DFT results

HSEsol predicts that BaCd₂Sb₂ (I4/mmm, tetragonal) has a computed energy band gap of 0.00 eV.

HSE06 gives CsAg₂F₇ (Pmc2₁, orthorhombic) a computed energy band gap of 2.30 eV.

HSE06 predicts that Li₂SO₄ (Cmcm, orthorhombic) has a computed energy band gap of 8.31 eV.

r2SCANh gives Mg2ZnN2 (P3m1) a computed energy band gap of 1.85 eV.

r²SCAN gives Ca₂Hf₂Si₂C (I4/mmm, tetragonal) a computed energy band gap of 0.00 eV.

PBEsol gives ZrMn4As2 (P42/mnm) a computed energy band gap of 0.00 eV.

Measurements on CrSi2 (P6422) find a band gap of 0.35 eV (C40, single crystal). r²SCAN gives C40 CrSi₂ a computed energy band gap of 0.57 eV.

HSE06 gives IrAsSe (P213) a computed energy band gap of 2.12 eV.

PBE gives Eu₃O₄Br (Cmcm, orthorhombic) a computed energy band gap of 0.00 eV.

Experiment gives BaBiO2Cl (Cmcm) a band gap of 3.71 eV (powder, UV-vis diffuse reflectance). an optimally tuned hybrid with spin-orbit coupling predicts that BaBiO2Cl (Cmcm) has a computed energy band gap of 4.69 eV.

PBE gives NaLaO2 (R-3m) a computed energy band gap of 3.89 eV.

G0W0 with spin-orbit coupling gives CsAg₃S₂ (P3̄m1, trigonal) a computed energy band gap of 3.16 eV.

In the lab, YBiWO6 (phase not stated) shows a band gap of 2.71 eV. HSE06 gives YBiWO₆ (C2/m, monoclinic) a computed energy band gap of 2.87 eV.

DD-RSH-CAM gives Mg₃H(BH₄)₅ (Cc, monoclinic) a computed energy band gap of 9.73 eV.

HSE06 gives Lu7Te8I5 (Cm) a computed energy band gap of 1.73 eV.

PBE predicts that InCrO3 (Pnma) has a computed energy band gap of 0.56 eV.

HSE06 gives CsAgPO₄ (Cmme, orthorhombic) a computed energy band gap of 1.98 eV.

When V2O5 (Pmmn) is measured, the band gap is 2.3 eV. r²SCAN gives V2O5 (Cc) (no spin) a computed energy band gap of 3.21 eV.

HSE06 predicts that KLiSO₄ (R3, rhombohedral) has a computed energy band gap of 7.08 eV.

r2SCAN+rVV10 predicts that Cs3CuZn2As3 (P-62m) (no spin) has a computed energy band gap of 0.00 eV.

HSE06 gives CsLuMo₂O₈ (P3̄m1, trigonal) a computed energy band gap of 5.73 eV.

r²SCAN predicts that calcite-type ScBO₃ (R3̄c, rhombohedral) has a computed energy band gap of 4.81 eV.

r²SCAN gives Li2Ag4O3 (C2/m) a computed energy band gap of 1.20 eV.

r²SCAN gives thortveitite-type Mg₂P₂O₇ a computed energy band gap of 6.33 eV.